Calculated properties

| crystal | symmetry | case | functional | remark | result | experiment |
|---|---|---|---|---|---|---|
| YInCu2Te4 | P2/m, monoclinic | - | optPBE-vdW | - | computed electronic band gap 0.00 eV | - |
| Na2LiN9 | C2/m, monoclinic | - | HSE06 | - | computed electronic band gap 5.20 eV | - |
| B2 AuMg | - | - | MACE-MPA-0 (machine-learned potential) | without LO-TO splitting | top zone-centre optical mode 184 1/cm | - |
| SnZnS2 | R3m | - | rev-vdW-DF2 | - | volume per atom 24.6 Å³ per atom | - |
| LaTa2Ir2 | Fmmm, orthorhombic | - | HSE06 | - | computed electronic band gap 0.00 eV | - |
| LaYMo2N6 | Pm, monoclinic | -1.2% uniaxial strain along [001] | PBEsol | - | volume per atom 15.8 Å³ per atom | - |
| AlInSSe2 | Cc, monoclinic | - | r2SCAN | - | ΔHf -0.89 eV per atom | - |
| Co4As4SeS3 | R3, rhombohedral | - | PBEsol | - | me* 1.82 m_e | - |
| Cu2InSb2 | P-3m1, trigonal | on the lattice of Zn2InSb2 | r²SCAN+SOC | - | density of states within about 0.2 eV of the Fermi energy 0.463 states/eV per atom | - |
| ScInSb2Se6 | Pm, monoclinic | - | HLE16 | - | hole effective mass (harmonic mean over directions) 0.826 m_e | - |
| Mg6SeS5 | P-62m, hexagonal | - | PET-OMAD-S (machine-learned potential) | - | bulk modulus B0 73 GPa | - |
| V2AlC | R-3m | - | WC | - | volume per atom 12.1 Å³ per atom | - |
| Al2AsSb | P3m1 | - | PET-MAD-S 1.6 (machine-learned potential) | - | second-order elastic constant C44 27.25 GPa; ν_VRH 0.267; Vickers hardness (empirical model) 4.884 GPa; longitudinal acoustic velocity (polycrystalline average) 5.060 km s⁻¹; isotropic aggregate VS 2.853 km s⁻¹; θD from elastic constants 318.2 K | - |
| barium hexafluoroplumbate | R-3, rhombohedral | +2.25% shear strain between [1-100] and [0001] | HSE06+BSE | - | binding energy E_bind of the lowest momentum-direct exciton 2.119 eV; lowest bright exciton energy 3.704 eV; n at 589 nm including e–h interaction 1.732 | - |
| cinnabar-type cadmium telluride | - | +2.4% biaxial strain in the (10-10) plane, other dimensions held | HLE16 | - | computed electronic band gap 0.83 eV | unstrained CdTe (zincblende, F-43m): band gap 1.4 eV |
| ordered Ga0.5Al0.5As | Pmn21, orthorhombic | - | r2SCAN | - | computed minimum direct band gap 1.464 eV | - |
| MgHgTh2N4 | Pmm2, orthorhombic | - | rev-vdW-DF2 | doubtful: it includes the strain energy of another functional's geometry | ΔHf -1.02 eV per atom | - |
| Ta2V3 | Fmmm, orthorhombic | at 8 GPa | SevenNet-0 (machine-learned potential) | without LO-TO splitting | top zone-centre optical mode 286 1/cm | - |
| Hf2ZrSe4S2 | Cm, monoclinic | - | PET-MAD-S 1.6 (machine-learned potential) | - | modulus of rigidity (Hill average) 29.76 GPa; VRH-averaged elastic modulus E 72.89 GPa; Γ-point frequency of the computational cell's topmost phonon branch 351.8 1/cm; excess enthalpy over a mechanical mixture of Cm Hf2ZrS6 and Cm Hf2ZrSe6 2.740 meV/atom; ν_VRH 0.225; longitudinal acoustic velocity (polycrystalline average) 3.686 km s⁻¹ | - |
| magnesium metaphosphate | P-31m, trigonal | - | r2SCAN | - | ΔHf -2.44 eV per atom | - |
| Ti2HfBi | P4/mmm | on the lattice of Ti2TaBi | HSE12s | - | computed electronic band gap 0.00 eV | - |
| ordered Mg0.5Zn0.5O | Pmn21, orthorhombic | - | HSE06 | - | computed minimum direct band gap 3.508 eV | Mg0.5Zn0.5O (alloy, P63mc): band gap 4.5 eV (film) |
| Sr6ZrO8 | Fm-3m, cubic | +1.5% uniaxial strain along [111] | PBEsol | - | frequency of the lowest Γ-point optical mode (negative values denote imaginary frequencies) 64.22 1/cm; average high-frequency dielectric constant 3.683; directionally averaged long-wavelength refractive index 1.919; optical anisotropy Δn (ne − no) 0.008 | - |
| Ba2SrSiCl2 | Immm | - | optB88-vdW | - | frequency of the lowest Γ-point optical mode (negative values denote imaginary frequencies) 62.94 1/cm | - |
| calcium peroxide | Cmcm, orthorhombic | - | HSE06 | - | longest Ca bond length in the first coordination shell 2.415 angstrom | - |
| ordered CdS0.4Se0.6 | R3m, rhombohedral | -0.5% biaxial strain in the (0001) plane | PET-OMat-S (machine-learned potential) | - | strain energy 0.341 meV/atom; average in-plane stress (tensile positive) -0.405 GPa | - |
| Co4HfTaSi4 | Cmmm, orthorhombic | - | PBEsol | - | bulk modulus B0 219 GPa | - |
| NaAgCdSiO4 | I-4 | - | evGW0@PBEsol | - | computed electronic band gap 2.73 eV | - |
| GaSbSSe3 | P1, triclinic | - | r2SCAN | - | static dielectric constant 9.7 | - |
| HfMoGe2 | Imm2, orthorhombic | - | r2SCAN | - | ΔHf -0.12 eV per atom | - |
| RuRhPbO6 | P312, trigonal | at 8 GPa | r2SCAN | - | volume per atom 11.4 Å³ per atom | - |
| Sr3AsClBr2 | P4/mmm, tetragonal | - | r2SCAN | - | hole effective mass (harmonic mean over directions) 0.422 m_e | - |